DFT results

germanium carbide, freestanding sheet, uniaxially strained by +1.6% along a shortest lattice vector, transverse dimensions unchanged; HSEsol; electron affinity χ: 2.59 eV
cubic hafnium dioxide (Fm-3m); PBEsol; Voigt-Reuss-Hill Poisson ratio ν_VRH: 0.333; longitudinal acoustic velocity (polycrystalline average): 5.791 km s⁻¹; S-wave velocity of the polycrystalline material: 2.899 km s⁻¹; elastic-constant Debye temperature T_D: 439.9 K [experimental value: HfO2 (P21/c): Debye temperature 484 K (polycrystal, from elastic constants, from sonic-resonance elastic moduli); HfO2 (phase not stated): Poisson's ratio 0.2]
PdCo2Fe (P4/mmm); PET-OMat-S (machine-learned potential); cell volume per atom: 12.3 Å³/atom
Al2GaAs3 (P3m1), ε_biax = +1.2% in the (0001) plane; GFN1-xTB (tight binding) (remark: without LO-TO splitting); top zone-centre optical mode: 345 cm⁻¹
PtRhO4 (Cmmm), uniaxial strain ∥ [010]: -1.5%; MACE-MPA-0 (machine-learned potential); cell volume per atom: 11.0 Å³/atom
Al2Ta3Sc3N2 (Amm2), uniaxial strain ∥ [100]: +1%; PBEsol; cell volume per atom: 15.4 Å³/atom
MoTaS3Se (P3m1), uniaxial strain ∥ [1-100]: -2%; rev-vdW-DF2; mean strain normal to the load axis: 0.436 %
GeSi2N4 (R3m), ε_biax = +3.6% in the (11-20) plane; LDA; a-axis length: 5.687 Å; unit-cell parameter c: 14.16 Å; mass per unit volume: 4.755 g cm⁻³; average nearest-neighbor distance: 1.867 Å; shortest N–neighbor distance in the first coordination shell: 1.799 Å; longest N–X distance (X = first-shell neighbor): 2.012 Å
strontium aluminum tantalate (P4/mmm); PBE; calculated smallest direct gap: 1.709 eV
m-lanthanum orthoniobate, ε_biax = +3% in the (001) plane, all other strains zero; PBEsol; average nearest-neighbor distance: 1.981 Å; shortest O–neighbor distance in the first coordination shell: 1.858 Å; longest O–X distance (X = first-shell neighbor): 1.911 Å
Mo6C5 (C2/m), ε_biax = +0.8% in the (001) plane; LAK; density of states within about 0.4 eV of the Fermi energy: 0.580 states/eV per atom; strain energy per atom: 1.361 meV per atom; mean in-plane stress (negative in compression): 2.324 GPa
TiSiC2 (P3m1); r2SCAN (remark: doubtful); effective mass of electrons: 0.96 m_0
MgSiO3 (C2/m), +1.5% biaxial strain in the (001) plane; PBEsol; calculated smallest direct gap: 4.539 eV [experimental value: unstrained MgSiO3 (enstatite, Pbca): band gap 8.8 eV (300 K, normal-incidence specular reflectance)]
Li3Ag (P6_3/mmc); LDA (remark: doubtful: it includes the strain energy of another functional's geometry); formation enthalpy: -0.13 eV per atom
InPd2Sr2 (C2/c), ε_biax = +1.5% in the (100) plane; PBEsol; density of states within about 0.2 eV of the Fermi energy: 0.439 states/eV per atom; strain energy per atom: 2.835 meV per atom; mean in-plane stress (negative in compression): 1.207 GPa
palladium disulfide (P-3m1); r²SCAN+rVV10; density of states within about 0.2 eV of the Fermi energy: 0.284 states/eV per atom; mean magnitude of the group velocity on the Fermi surface: 4.296 10⁵ m/s